rock-salt TiC (Fm-3m), -0.5% uniaxial strain along [111] by GGA-PBE => basal-plane ρλ 24.35 10⁻¹⁶ Ω m², c-axis resistivity scaling figure of merit (ρ$_{0λ}$) 21.82 10⁻¹⁶ Ω m², energy relative to the unstrained structure 0.342 meV/atom, applied uniaxial stress (σ > 0 for tension) -2.001 GPa
antifluorite Li$_2$S by PBEsol+SOC => calculated smallest direct gap 4.186 eV
beta-AlCo by optB88-vdW => density of states within about 0.2 eV of the Fermi energy 0.411 states/eV per atom
Zn$_4$TeSe$_3$ (P$\bar{4}$3m) by Stillinger-Weber (force field) => cell volume per atom 24 Å³ per atom
SrPb3 (Pm-3m) by GGA-PBEsol => calculated bandgap energy 0.0 eV; vs experimental value: band gap 0 eV (a metal, no gap)
cubic Laves phase Ir$_2$Sr, ε$_{biax}$ = +1.5% in the (001) plane by PET-MAD-S 1.6 (machine-learned potential) => energy relative to the unstrained structure 4.820 meV/atom, average of the two in-plane principal stresses (tension taken as positive) 2.609 GPa
GaSrGeH (P3m1) by SCAN => calculated smallest direct gap 0.706 eV
hexagonal diamond Si (P6$_3$/mmc) by modified Tersoff (force field) (remark: without LO-TO splitting) => ω$_{max}$(Γ) 614 1/cm; vs experimental value: highest zone-centre phonon 516 cm⁻¹ (4-layer polytype, powder, Raman at room temperature)
hexagonal close-packed Y by PET-MAD-S 1.6 (machine-learned potential) => K$_0$ 38 GPa; vs experimental value: bulk modulus 41.2 GPa (hexagonal)
rock-salt HfN (Fm-3m), +1.6% uniaxial strain along [110] by PET-OMat-S (machine-learned potential) => cell volume per atom 12 Å³ per atom; vs experimental value: unstrained HfN (Fm-3m): volume 11.53 Å³/atom (diffraction)
3R-AlCuO$_2$, +0.75% [11$\bar{2}$0] uniaxial strain by PET-OMAD-S (machine-learned potential) => energy relative to the unstrained structure 0.444 meV/atom, applied uniaxial stress (σ > 0 for tension) 1.902 GPa
zinc-blende TaN (F-43m) by GGA-PBE => E$_f$ -0.7 eV/atom; vs experimental value: TaN (phase not stated): formation enthalpy -252 kJ/mol (298 K)
fcc Ca, at 3 gigapascals by r2SCAN+D3(BJ) => cell volume per atom 37 Å³ per atom; vs experimental value: Ca (Fm-3m) at ambient pressure: volume 43.34 Å³/atom (diffraction)
intermetallic NiCu$_2$Al (F$\bar{4}$3m) by GGA-PBEsol => E$_f$ -0.3 eV/atom
Nb$_2$C (niobium carbide) (P$\bar{3}$m1) by GGA-PBEsol => density of states within about 0.2 eV of the Fermi energy 0.479 states/eV per atom, average Fermi velocity 3.000 10⁵ m/s, Drude ħω_p (rms average over x, y and z) 3.188 eV, ħω_p,ab 3.160 eV, c-axis Drude plasma frequency 3.244 eV, directionally averaged resistivity–mean free path product 19.48 10⁻¹⁶ Ω m²
CdCO$_3$ (R$\bar{3}$c), same cell size and shape as ZnCO$_3$ by HSE06@PBE => calculated bandgap energy 5.6 eV
W (Im$\bar{3}$m) by rev-vdW-DF2 => cell volume per atom 16 Å³ per atom; vs experimental value: volume 15.85 Å³/atom (298 K, diffraction)
sphalerite (ZnS), ε$_{biax}$ = +3% in the (001) plane by LDA (remark: doubtful) => average of the two in-plane principal stresses (tension taken as positive) 2.605 GPa
Zr$_3$MoN$_4$ (zirconium molybdenum nitride) (P$\bar{6}$m2) by GGA-PBE => density of states within about 0.2 eV of the Fermi energy 0.572 states/eV per atom
rhombohedral NaN$_3$, +3% [0001] uniaxial strain by mBJ => calculated bandgap energy 5.3 eV
C54-TiSi$_2$ by r²SCAN => density of states within about 0.2 eV of the Fermi energy 0.340 states/eV per atom
B3 BeSe, ε$_{biax}$ = -1.5% in the (001) plane by rSCAN => hole effective mass m$_h$* harmonically averaged over directions 0.363 m_e, energy relative to the unstrained structure 3.810 meV/atom, average of the two in-plane principal stresses (tension taken as positive) -2.344 GPa
fluorite-type PtAl2 (Fm-3m), at 1.5 GPa by LDA => density of states within about 0.2 eV of the Fermi energy 0.384 states/eV per atom, average Fermi velocity 10.02 10⁵ m/s
zinc-blende CdTe, ε$_{biax}$ = +1% in the (001) plane by PET-OMat-S+D3(BJ) (machine-learned potential) => energy relative to the unstrained structure 0.529 meV/atom, average of the two in-plane principal stresses (tension taken as positive) 0.277 GPa